Task: estimate the r²SCAN+rVV10 result for Ga₃As₂Sb (010) (space group Imm2) (t_film = 18.8 Å).
Answer: electron affinity χ 4.19 eV

Q: What does PBEsol give for the (11-20) surface of CoAg (space group P-6m2) (5.3 Å film)?
A: The density of states within about 0.2 eV of the Fermi energy is 1.064 states/eV per atom, the near-EF spin polarization is -64.34 % and the maximum local spin moment is 1.793 μ_B.

Q: What does SevenNet-0 (machine-learned potential) give for the neutral point defect W_Zr (site 2 of 3) in Zr₃WTiC₅ (space group R3m) (30-atom host supercell, chemical potentials taken from the elemental phases)?
A: The E_form is 1.56 eV.

Task: estimate the PBEsol result for Au substituting for Cu (site 1 of 3) in AgCu5Sn2 (space group Amm2) (5% Au).
Answer: density of states within about 0.4 eV of the Fermi energy 0.261 states/eV per atom

Q: What does LDA give for BaFe₂S₄ (100) (space group I4/m) (t_film = 10.9 Å) (remark: doubtful)?
A: The density of states within about 0.2 eV of the Fermi energy is 0.855 states/eV per atom.

Q: What does PBE give for CdCuF4 (space group I4/mcm)?
A: The average volume per atom is 12.9 Å^3/atom.
Experiment gives CdCuF4 (I4/mcm) a volume of 12.21 Å³/atom (293 K, diffraction).

Task: estimate the PBE+D3 result for AlPO₄ (001) (space group P2₁) (t_film = 13.5 Å) (remark: doubtful: it includes the strain energy of another functional's geometry).
Answer: surface energy σ 0.97 J m⁻²

Q: What does PBEsol give for Hf₂TiMoC₄ (space group C2/m)?
A: The minimum atomic pair distance r_min is 2.182 angstrom.

Task: estimate the revPBE+D3(BJ) result for Al (space group Fm3̄m).
Answer: bulk modulus 93 GPa
Experiment gives Al (Fm-3m) a bulk modulus of 76 GPa (fcc).

Q: What does PBE give for an ultrathin sheet of ordered W₀.₅Mo₀.₅O₃ (space group Pm) (2 ML) (remark: doubtful)?
A: The electron affinity χ is 8.20 eV.

Q: What does AM05 give for Ti3Co3Si2Ge (space group P-6)?
A: The average volume per atom is 12.8 Å^3/atom.

Task: estimate the rev-vdW-DF2 result for the neutral point defect W_Te (site 1 of 4) in ordered W₀.₅Mo₀.₅Se₀.₅S₀.₅Te (space group P3m1) (36-atom host supercell).
Answer: mean outward NN displacement Δr around the defect -0.203 angstrom and largest atomic shift in the host crystal 0.205 angstrom